Calculated properties

CHGNet 0.3.0 (machine-learned potential) run on BaPbFeNbO₆ [F4̄3m, #216] finished: volume = 14 Å³/atom
DFT-r2SCAN run on titanium monoselenide [P6̄m2, #187] finished: volume = 17 Å³/atom [experimental value: TiSe (P63/mmc): volume = 17.06 Å³/atom (diffraction)]
r2SCAN+rVV10 run on PdNb2TeSe5 [Cm] finished: volume = 23 Å³/atom
PET-OMat-S (machine-learned potential) run on Mn₂Al₃Cd₉ [C2, #5] finished: volume = 20 Å³/atom
r2SCAN+D3(BJ) run on As4O2Se3S [Cm] finished: volume = 20 Å³/atom
PET-MAD-S 1.6 (machine-learned potential) run on Rh₂Sn [Pnma, #62] finished: volume = 16 Å³/atom [experimental value: volume = 15.94 Å³/atom (diffraction)]
DFT-PBEsol run on Co3Si3Ge [Cm] finished: volume = 13 Å³/atom
DFT-PBEsol run on La3Ag2Al4 [C2/m] finished: volume = 24 Å³/atom
MACE-MPA-0 (machine-learned potential) run on B12SbP [R3m] finished: volume = 10 Å³/atom
DFT-r2SCAN run on ZrNiAuAl [P3̄m1, #164] finished: volume = 16 Å³/atom
DFT-r2SCAN run on rutile tin dioxide [P4₂/mnm, #136] finished: volume = 12 Å³/atom [experimental value: volume = 11.91 Å³/atom (diffraction)]
DFT-PBEsol run on selenium [Cmcm, #63] finished: volume = 22 Å³/atom [experimental value: Se (P21/c): volume = 28.47 Å³/atom (173 K, diffraction)]
DFT-PBEsol run on La₃RhZn₃Ge₂ [P6̄2m, #189] finished: volume = 21 Å³/atom
DFT-r2SCAN run on Ba8SbAs3H4 [I4mm] finished: volume = 30 Å³/atom
DFT-r2SCAN run on PdAgZnIn [F-43m] finished: volume = 17 Å³/atom
r2SCAN+D3(BJ) run on SrBeAsH [P3m1, #156] finished: volume = 16 Å³/atom
DFT-PBEsol run on Al₃GaS₆ [Cm, #8] finished: volume = 24 Å³/atom
SevenNet-l3i5 (machine-learned potential) run on Ta₂CrRu₃ [R3̄m, #166] finished: volume = 15 Å³/atom
r2SCAN+rVV10 run on La₃Sc₃As₂S [Cm, #8] finished: volume = 26 Å³/atom
DFT-PBEsol run on Cs₂BaZn₂S₄ [C2/m, #12] finished: volume = 29 Å³/atom
PET-MAD-S 1.6 (machine-learned potential) run on La₃Al₄ [Immm, #71] (remark: doubtful: it relaxed to a cell whose proportions differ from the given one's by over 8%) finished: volume = 27 Å³/atom
DFT-r2SCAN run on CaInN [P4/nmm, #129] finished: volume = 18 Å³/atom
DFT-PBEsol run on Be₂In₄SiGeN₈ [Amm2, #38] finished: volume = 12 Å³/atom
DFT-PBEsol run on Rh₆CuNiAl₄ [I4/mmm, #139] finished: volume = 13 Å³/atom
DFT-r2SCAN run on La6IrNi [P-1] finished: volume = 35 Å³/atom
DFT-HSE06 run on Bi₃As₅Te₆ [Pm, #6] finished: volume = 30 Å³/atom
MACE-MPA-0 (machine-learned potential) run on Cu₄Pd₂Co₈NiPt [I4/mmm, #139] finished: volume = 12 Å³/atom
PET-OMat-S (machine-learned potential) run on Zr2CoNi [P21/m] finished: volume = 16 Å³/atom
DFT-PBEsol run on FeAuSb₄ [P2₁/c, #14] finished: volume = 22 Å³/atom
DFT-r2SCAN run on Ca₃Y [P4/nmm, #129] finished: volume = 40 Å³/atom
DFT-r2SCAN run on Sc5SbP3Se [Cm] finished: volume = 20 Å³/atom
PET-OMat-S (machine-learned potential) run on InBiSe₂ [R3̄m, #166] finished: volume = 30 Å³/atom